DFT results

Sr2AuAg [P4/mmm]
functional: DFT (PBEsol)
ρ(300 K): 14.4 uOhm cm

WCo3AlCu [I4/mmm]
functional: PET-OMat-S (machine-learned potential)
mean atomic volume: 12.0 A^3/atom

CdSiP2 [I-42d]
functional: SevenNet-l3i5 (machine-learned potential)
mean atomic volume: 21.7 A^3/atom

hexagonal TiB2
functional: DFT (r2SCAN)
formation enthalpy: -1.12 eV/atom
measured: formation enthalpy = -314.9 kJ/mol (298 K, phase equilibria)